Within PET-OMat-S+D3(BJ) (machine-learned potential), the potassium lithium phosphide KLi2P (Fm-3m) is found to have a volume of 17.1 Å³ per atom.

Within GGA-PBEsol, Al2ZnSnN4 (Pm) is found to have a volume of 11.9 Å³ per atom.

Within PBEsol+D3, the zinc oxide ZnO (R3m) is found to have a volume of 11.6 Å³ per atom. As measured, ZnO (P63mc) has a volume of 11.80 Å³/atom (diffraction).

Within GGA-PBEsol, the zirconium titanium tantalum silicide ZrTi3Ta4Si4 (Amm2) (remark: doubtful: it relaxed to a cell whose proportions differ from the given one's by over 8%) is found to have a volume of 16.6 Å³ per atom.

Within PET-OMat-S (machine-learned potential), rock-salt MgSe (Fm-3m) is found to have a volume of 20.9 Å³ per atom.

Cd2Ge2P3Sb (C2) was studied in HISS+SOC, where its volume equals 24.0 Å³ per atom.

Within r2SCAN+D3(BJ), C2HgN2S2 (C2/m) (at 0.5 GPa) is found to have a volume of 18.8 Å³ per atom. Experiment gives C2HgN2S2 (C2/m) at ambient pressure a volume of 20.12 Å³/atom (diffraction).

Pt2Ni2CuRu3 (Fmmm) was studied in HSE, where its volume equals 13.0 Å³ per atom.

Within SOGGA, the magnesium beryllium selenide MgBeSe2 (P-4m2) is found to have a volume of 21.1 Å³ per atom.

Nb7Cr intermetallic (Cmmm) was studied in SevenNet-0 (machine-learned potential), where its volume equals 17.6 Å³ per atom.

the tin sulfide SnS (P3m1) was studied in rev-vdW-DF2 (remark: doubtful: it relaxed to a cell whose proportions differ from the given one's by over 8%), where its volume equals 27.4 Å³ per atom. When SnS (Pnma) is measured, the volume is 24.31 Å³/atom (diffraction).

BaSr intermetallic (Fd-3m) was studied in r2SCAN+SOC, where its volume equals 60.0 Å³ per atom.

La2PdGa (P4/mmm) was studied in WC, where its volume equals 24.8 Å³ per atom.

Within GGA-PBEsol, the calcium zinc silicide CaZnSi (Cmcm) is found to have a volume of 20.4 Å³ per atom.

the aluminum vanadium oxide AlVO4 (F-43m) was studied in r2SCAN-L, where its volume equals 21.0 Å³ per atom.

Within r2SCAN+D4, ZnSbSe2S (P-1) is found to have a volume of 24.5 Å³ per atom.